Computed values

In2Sn3S3Te3 in R3m, no. 160
functional: rVV10
cell volume per atom: 29.1 A^3/atom

B2 TiPd, at a pressure of 2.5 GPa
functional: r²SCAN
cell volume per atom: 15.5 A^3/atom
measured: TiPd (Pm-3m) at ambient pressure: volume 16.08 Å³/atom (diffraction)